First-principles data

LaPdSn (space group Pnma), (101) surface by r2SCAN meta-GGA (remark: on (101), O next to La, H to La and Pd) -> E$_{a}$(H$_{2}$O* dissociation, r2SCAN) 0.09 eV, H$_{2}$O dissociation TS energy (r2SCAN) -0.868 eV, H$_{2}$O dissociated-state energy with the fragments next to each other (r2SCAN meta-GGA) -1.86 eV
CaRhAs$_{2}$ (space group Pnma) by r2SCAN meta-GGA -> calculated bandgap energy 0.00 eV
MgCdZn$_{2}$O$_{4}$ (space group I$\bar{4}$2m) by HSE06 hybrid DFT -> total magnetic moment per atom 0.00 μB/atom
KLi$_{2}$BO$_{3}$ (space group Pnma) by r2SCAN meta-GGA -> volumetric mass density 2.28 g/cc, energy above the convex hull of competing phases -4 meV per atom, cohesive energy per atom 5.00 eV per atom; vs lab value: density 2.25 g/cm³ (single crystal, calculated from the measured cell, X-ray diffraction)
Sr2InRuO6 (space group C2/m) by r2SCAN meta-GGA -> largest local moment 1.59 μB, saturation magnetization 0.00 T, energy change from FM to the most stable non-FM ordering -19 meV per magnetic atom
Ba2TiS4 (space group Pnma), no spin by r2SCANh -> V/N 27.9 Å3/atom; vs lab value: Ba2TiS4 (Pnma): volume 27.27 Å³/atom (diffraction)
Zr$_{2}$Ta$_{2}$C$_{3}$ (space group C2/m), sulfur interstitial by r2SCAN meta-GGA (remark: with one C atom pushed out of its site) -> ΔV$_{rel}$(S_i) 9.0 Å³
Sm$_{2}$Rh$_{3}$Zn(01$\bar{1}$2) slab (space group R$\bar{3}$m) by RPBE (remark: on (01−12), next to Rh and Sm) -> ΔE‡(N$_{2}$* dissociation, RPBE) 1.90 eV, E$_{a}$(N$_{2}$(g) dissociative adsorption, RPBE) 1.23 eV, RPBE energy of the N$_{2}$ dissociation transition state relative to the gas-phase molecule and clean surface 1.232 eV
Hf$_{7}$TiO$_{16}$ (space group P$\bar{1}$), erbium-for-titanium substitution by r2SCAN, against HSE06's band edges -> E$_{A}$ − E$_{V}$ 0.74 eV, min(E$_{T}$ − E$_{V}$, E$_{C}$ − E$_{T}$) for the deepest defect level 0.74 eV
GdMoB4 (space group Pbam), (010) surface by r2SCAN meta-GGA -> surface energy 2.64 J m⁻²
TaGa3 (space group I4/mmm), (101) surface by DFT-LDA -> electron work function 4.49 eV
Cs$_{3}$AuSi$_{4}$ (space group Pmmn) by r2SCAN meta-GGA -> E$_{f}$ -0.24 eV per atom
Bi3ScO6 (space group R-3), interstitial K by r2SCAN, against HSE06's band edges -> depth of the donor charge transition level from the CBM 0.93 eV, min(E$_{T}$ − E$_{V}$, E$_{C}$ − E$_{T}$) for the deepest defect level 0.93 eV, E$_{A}$ − E$_{V}$ 2.54 eV
Sr$_{2}$Rh$_{3}$Sn (space group R$\bar{3}$m) by r2SCAN meta-GGA -> E$_{f}$ -0.50 eV per atom
K$_{2}$NpO$_{4}$ (space group I4/mmm) by HSE06 hybrid DFT -> calculated minimum direct band gap 3.59 eV
body-centered cubic Nb(321) slab by r2SCAN meta-GGA -> electron work function 4.09 eV; vs lab value: Nb (bcc, Im-3m): work function 4.3 eV